Calculated properties

MgPb4Se3Te2 (Cm), +0.75% shear strain between [100] and [010] by GGA-PBE → hole effective mass (harmonic mean over directions) 0.204 m_e, energy difference ΔE with respect to the unstrained lattice 0.069 meV per atom, tangential stress 0.099 GPa
orthorhombic SnMgH3 (No. 63), at 2 GPa by GGA-PBE → computed energy band gap 0.00 eV
orthorhombic CdSbSnI (No. 59), at 2 GPa by PBE+D3(BJ) → mean atomic volume 28.5 Å^3/atom
CaZn3O4 (Amm2) by GGA-PBEsol (remark: doubtful) → hole effective mass (harmonic mean over directions) 0.736 m_e
monoclinic Cu3Ni2 (No. 12), -0.75% (100) biaxial strain by PET-MAD-S 1.6 (machine-learned potential) → mean atomic volume 10.9 Å^3/atom
B20 MnSi (P213) by r²SCAN (remark: doubtful: the run may have ended in a false, metastable or unconverged electronic or spin state) → near-Fermi-level density of states (DOS, window half-width ≈ 0.2 eV) 0.522 states/eV per atom, spin polarization ratio near the Fermi energy 7.45 %, max. atomic spin moment ms 2.061 μB; vs measured: ordered moment = 0.4 μB (cubic B20, for Mn, 0 K)
rhombohedral Cs2SiCl3I3 (No. 160), at the lattice parameters of Cs2GeCl3I3 by GGA-PBEsol → average nearest-neighbour interatomic distance 2.717 Å, mean bond length between the Si site and its 3 nearest neighbours 2.198 Å
trigonal MoWSe2Te2 (No. 156), +0.8% axial strain in the [1-100] direction by rev-vdW-DF2 → average transverse strain -0.164 %
rhombohedral WNb (No. 166) by GGA-PBE (remark: doubtful: it includes the strain energy of another functional's geometry) → structural energy difference relative to the Cmmm form 460.0 meV per atom
CdZn3Se4 (P3m1), on the lattice of CdZn3S4 by Stillinger-Weber (force field) → isotropic shear modulus μ (Hill approximation) 44.48 GPa, VRH-averaged elastic modulus E 119.6 GPa, elastic stiffness coefficient c11 167.9 GPa, elastic stiffness coefficient c12 91.78 GPa, elastic stiffness coefficient c13 105.4 GPa, elastic stiffness coefficient c33 234.9 GPa
orthorhombic Ag5PS4Cl2 (No. 38), +1.6% (010) biaxial strain, out-of-plane dimension fixed by LDA → conduction-band effective mass 0.22 m_e
trigonal GaScN2 (No. 156), +1% (11-20) biaxial strain by GGA-PBE → mean atomic volume 13.4 Å^3/atom
W3MoSe8 (Pmm2), +4.5% biaxial strain in the (010) plane, other dimensions held by PBE+D3(BJ) → conduction-band effective mass 0.56 m_e
tetragonal cobaltous fluoride (CoF2) (No. 136), -0.8% (001) biaxial strain by SevenNet-l3i5 (machine-learned potential) → lowest q = 0 optical phonon frequency ν_opt (minus sign if imaginary) 48.02 cm^-1
cubic Ni2MnFe (No. 216) by GGA-PBEsol (remark: not the ground state) → mean atomic volume 11.1 Å^3/atom
rhombohedral Mn2Bi2SrO8 (No. 148) by r²SCAN → net magnetic moment μ 0.00 Bohr magnetons per atom